| Crystal | Space group | Functional | Volume [Å³/atom] | experimental value |
|---|---|---|---|---|
| PuNp2Ca3N6 | C2/m | DFT-r2SCAN | 15.1 | - |
| Ni3Rh7 | C2/m | DFT-r2SCAN | 13.0 | - |
| Zn2Pd4Ti3 | C2/m | DFT-r2SCAN | 15.1 | - |
| RuOF2 | Pca21 | r²SCAN+rVV10 | 11.2 | - |
| Ag2Au4Ga3 | Cmce | DFT-r2SCAN | 18.1 | - |
| CuPd2S4 | Cmmm | DFT-r2SCAN | 17.6 | - |
| SnCoNb half-Heusler | - | DFT-r2SCAN | 17.4 | volume 17.53 Å³/atom (diffraction) |
| C14H14CuN4O8 | P-1 | r²SCAN+rVV10 | 8.8 | volume 9.10 Å³/atom (130 K, diffraction) |
| ZnNi6Fe5 | Immm | DFT-r2SCAN | 11.3 | - |
| Sc10Sb3Te3 | P-62m | DFT-r2SCAN | 22.8 | - |
| Ga4Pd6Y | P-6m2 | DFT-r2SCAN | 16.2 | - |
| C21H14N2O2 | P-1 | r²SCAN+rVV10 | 9.6 | - |
| KRb5I6 | C2/m | r²SCAN+rVV10 | 47.7 | - |
| InY3Na4Se8 | R-3m | r²SCAN+rVV10 | 24.8 | - |
| C7H10N2O2 | P-1 | r²SCAN+rVV10 | 8.8 | volume 9.67 Å³/atom (293 K, diffraction) |
| CuCr3P4O16 | Pm | r²SCAN+U | 10.7 | - |
| USrKCl6 | P-31c | r²SCAN+U | 34.6 | - |
| CrAgO4 | P21/c | DFT-r2SCAN | 14.0 | - |
| In6Cu6Y | Immm | DFT-r2SCAN | 17.4 | - |
| TlDySiS4 | P21/m | r²SCAN+rVV10 | 23.9 | - |
| TaZr4Sc3N8 | R-3m | DFT-r2SCAN | 11.5 | - |
| Ti4CaO8 | C2/m | r²SCAN+U | 13.3 | - |
| MgCu2Au | Pmmn | DFT-r2SCAN | 14.4 | - |
| Re2NiEu4O12 | R3m | r²SCAN+U | 12.4 | - |